Computed values

Ca2LaYAg2Te6 (C2/m) | DFT-r2SCAN | average volume per atom 31.1 Å3/atom
KTaO3 (P4mm) | DFT-PBEsol | average volume per atom 12.7 Å3/atom [experiment: KTaO3 (Pm-3m): volume = 12.69 Å³/atom (298 K, diffraction)]
Cs2AuH5 (I4mm) | DFT-HSE06 | average volume per atom 23.5 Å3/atom
RbKMgH4 (I4mm) | r²SCAN+rVV10 | average volume per atom 16.2 Å3/atom
HfCoZn (P21/m) | PET-OMat-S (machine-learned potential) | average volume per atom 15.1 Å3/atom
CaAu5GaGe (Imm2) | SevenNet-0 (machine-learned potential) | average volume per atom 20.3 Å3/atom
Ba2SrMg3O6 (C2) | rigid-ion Morse (force field) | average volume per atom 16.7 Å3/atom
CdHgZn6Se8 (Cm) | Stillinger-Weber (force field) | average volume per atom 24.0 Å3/atom
Ta4BP (I422) | DFT-r2SCAN | average volume per atom 14.5 Å3/atom
HfTe (P-6m2) | DFT-r2SCAN | average volume per atom 23.4 Å3/atom
ZnSnP2 (Fdd2) | DFT-HSE06 | average volume per atom 22.8 Å3/atom
Ba2NiPtGe6 (Amm2) | DFT-r2SCAN | average volume per atom 20.9 Å3/atom